DFT results

With r²SCAN, we obtain for a Co4GeSi7(111) slab [P-43m] (slab: large) an adsorption energy of CH3 by r2SCAN of 0.09 eV.
Calculations on a Pd5Mg4Sb4(110) slab [P-43m] with r²SCAN yield an adsorption energy of whole H2 in r2SCAN of -0.06 eV.
Calculations on Nb2SrO4 [Pmmn] with r²SCAN yield a density of 5.97 g/cm³ and a cohesive energy of 6.61 eV/atom.
Measurements on CuYS2 (Pnma) find a volume of 21.06 Å³/atom (diffraction). Calculations on CuYS2 [Pnma] with r2SCAN+rVV10 yield a volume of 20 Å³ per atom.
With r²SCAN, we obtain for UMo26 [Im-3m] a shear modulus of 121 GPa and a Young's modulus of 316 GPa.
With r2SCAN+U, we obtain for Mn2Ho2O7 [Imm2] a bulk modulus of 193 GPa.
Calculations on WHf2Sc6C8 [P-31m] with r²SCAN yield a density of 6.74 g/cm³, an energy above competing phases of 52 meV/atom, a cohesive energy of 6.90 eV/atom and a states at Fermi level of 0.15 per eV per atom.
Calculations on MgSb2S4 [Pnma] with r²SCAN yield a formation energy of -0.7 eV per atom.
Calculations on CuLi3F6 [Ia-3] with r2SCAN+U yield a bulk modulus of 62 GPa.
With r²SCAN, we obtain for Ge5TeS9 [P-4] a shear modulus of 15 GPa and a Young's modulus of 37 GPa.
With r2SCAN+rVV10, we obtain for Pb2BaNa2TeSe3 [R3m] a formation energy of -1.2 eV per atom.
With r²SCAN, we obtain for Th2GeO2S [P4/nmm] a net magnetic moment of 0.0 μB per atom.